Calculated properties

HgBe3Te4 in I-42m by r2SCAN -> bulk modulus 54 GPa
SrCuRhS3 in P-31m by r2SCAN -> bulk modulus 88 GPa
InZn4NaK2F12 in Imm2, #44 by r²SCAN+rVV10 -> bulk modulus 81 GPa
Sn2SeS in R3m, #160 by r²SCAN+rVV10 -> bulk modulus 38 GPa
Ir3Si4 in Pnma, #62 by r2SCAN -> bulk modulus 192 GPa
AlNa2O2 in R-3m, #166 by r2SCAN -> bulk modulus 77 GPa
anti-ThCr2Si2-type BiLa2O2 by r2SCAN -> bulk modulus 64 GPa
MnTiSi2 in Pbam, #55 by r2SCAN -> bulk modulus 156 GPa
LuZr2TaPbC3 in P-6m2 by r2SCAN -> bulk modulus 159 GPa
TiAlLaCaO6 in Pc, #7 by r2SCAN -> bulk modulus 198 GPa
Cu3Y8LiP4O8 in Aem2, #39 by r2SCAN -> bulk modulus 125 GPa
FeCo in Fd-3m by r2SCAN -> bulk modulus 199 GPa; vs expt.: FeCo (Pm-3m): bulk modulus 188 GPa (300 K)
MoTaB2 in C2/m, #12 by PBEsol -> bulk modulus 314 GPa
Zn5P2Se2 in P-4m2, #115 by r²SCAN+rVV10 -> bulk modulus 74 GPa
Ga2MgGeN4 in Pmn21, #31 by r2SCAN -> bulk modulus 180 GPa
GdK3Br6 in P21/c, #14 by r2SCAN -> bulk modulus 14 GPa
Sr8Cu4NO32As7 in Pm, #6 by PBEsol -> bulk modulus 62 GPa
SnCs6O in C2/m, #12 by r²SCAN+rVV10 -> bulk modulus 4 GPa
Pd2CaB in P6222, #180 by r2SCAN -> bulk modulus 114 GPa
Al3VO6 in R-3 by r²SCAN+U -> bulk modulus 248 GPa
Bi2MnY in P63/mmc, #194 by r2SCAN -> bulk modulus 56 GPa
Au2TiHf in P4mm, #99 by r2SCAN -> bulk modulus 147 GPa
La4ScN5 in C2/m by r2SCAN -> bulk modulus 112 GPa
AlAc2P3 in Pnma, #62 by r2SCAN -> bulk modulus 70 GPa